First-principles data

Hf3NbAl12 (Im-3m) by SevenNet-0 (machine-learned potential) -> Hill-averaged shear modulus G_H 21.51 GPa, Hill-averaged Young's modulus 60.54 GPa, C11 127.2 GPa, C12 99.98 GPa, C44 29.20 GPa, Poisson's ratio from the Hill-averaged bulk and shear moduli 0.407
Ca2LiIn3Al4 (No. 115) by rVV10+SOC -> calculated E_g 0.0 eV
Ta6FeP2 (No. 189) by DFT-PBEsol -> mass density 14.46 g/cm3, average nearest-neighbor distance 2.548 angstrom, unit cell dimension a 6.868 angstrom, lattice parameter c 3.383 angstrom, avg. NN distance at the P site (9 neighbors) 2.651 angstrom
Ag3CuS2 (No. 88), under biaxial strain of +0.8% in the (001) plane by DD-r2SCANH -> calculated E_g 2.0 eV [expt.: unstrained Ag3CuS2 (room-temperature tetragonal, I41/amd): band gap 1.05 eV (powder, 300 K, diffuse reflectance)]